crystal, symmetry, system, method, remark, result, observed
SnSb2Te4, -, sheet, DFT-PBEsol, -, mean electron mass 0.10 electron masses, -
hexagonal potassium bismuthide, No. 194, -, DFT-PBE, -, volume 47 Å³ per atom, volume = 45.17 Å³/atom (diffraction)
trigonal In3P2As, No. 156, -, DFT-PBE, -, energy of formation -0.3 eV per atom, -
AuNiSe2, Amm2, at 3 GPa, DFT-PBE, -, volume 21 Å³ per atom, -
WZ gallium arsenide, -, -2.4% equibiaxial strain in (0001), DFT-PBE, -, "energy relative to the unstrained cell 13.53 meV/atom; mean in-plane stress, positive in tension -3.982 GPa", -
trigonal GaTaCGe, No. 156, -2% equibiaxial strain in (0001), SevenNet-0 (machine-learned potential), doubtful: it relaxed to a cell whose proportions differ from the given one's by over 8%, volume 17 Å³ per atom, -
rhombohedral zinc metastannate, No. 148, at the lattice parameters of ZnGeO3, DFT-PBE, -, mean electron mass 0.24 electron masses, -
MoSSe, -, "nanosheet, +1% equibiaxial in-plane strain", GLLB-SC, -, calculated band gap 1.9 eV, -
rhombohedral InGaO3, No. 148, -0.8% uniaxial strain parallel to [0001], DFT-PBEsol, -, "energy relative to the unstrained cell 0.624 meV/atom; uniaxial stress, positive in tension -1.789 GPa", -
In3Al2GaSe4Te2, -, nanosheet, PBE+D4, -, hole mass (harmonic mean over directions) 0.270 m_e, -
CuFeC2O6, R-3, -1.5% biaxial strain in the (0001) plane, PBE+D2, -, net moment 0.5 μB per atom, -
O1-nickel dioxide, -, -, vdW-DF2, -, volume 11 Å³ per atom, -
orthorhombic ordered In0.5Al0.5P0.5As0.5, No. 25, -, DFT-PBEsol, -, lowest optical phonon at the zone centre (negative if imaginary) 76.22 cm⁻¹, -
HfZr3Se8, P1, -, SevenNet-l3i5 (machine-learned potential), -, energy of formation -1.2 eV per atom, -
trigonal Sc2Ge2Te5, No. 164, -, DFT-PBE, doubtful: it includes the strain energy of another functional's geometry, energy of formation -0.7 eV per atom, -
monoclinic Ge2BiSb3Te8, No. 6, -, revTPSS, doubtful: it includes the strain energy of another functional's geometry, energy of formation 0.0 eV per atom, -
antimony trisulfide, -, "nanosheet, in-plane uniaxial ε = -2%, ⊥ shortest lattice translation", DFT (LDA), "doubtful: the k-points may have missed a band edge, or a crossing of bands", hole mass (harmonic mean over directions) 0.830 m_e, -
CsCl-type LaHg, Pm-3m, -, DFT-r2SCAN, -, volume 30 Å³ per atom, volume = 28.85 Å³/atom (diffraction)
Mn6PtAl2, P-62m, -, DFT-PBEsol, doubtful, energy of formation 0.0 eV per atom, -
hexagonal NbMnSi, No. 189, -, DFT-PBE, -, density of states within about 0.2 eV of the Fermi level 0.698 states/eV per atom; spin polarisation near the Fermi level 38.10 %; largest spin moment on one atom 0.769 μB, -
trigonal ordered Sn0.25Si1.25Ge0.5C, No. 156, -, DFT-PBE, -, lattice constant a 3.419 Å; lattice constant c 17.36 Å; density 4.274 g/cm³; mean distance to the nearest neighbour 1.992 Å; shortest distance from Ge to its first shell of neighbours 2.274 Å; longest distance from Ge to its first shell of neighbours 2.395 Å, -
cubic RuRhAl2, No. 225, at the lattice parameters of RuCoAl2, DFT-PBE, -, lowest optical phonon at the zone centre (negative if imaginary) 236.7 cm⁻¹, -
VFe2Co, P4/mmm, "+1.5% uniaxial strain along [100], other dimensions held", DFT-PBEsol, doubtful, net moment 1.1 μB per atom, -
CdSiSeTe2, -, nanosheet, PBE+SOC, doubtful, density of states within about 0.2 eV of the Fermi level 0.391 states/eV per atom, -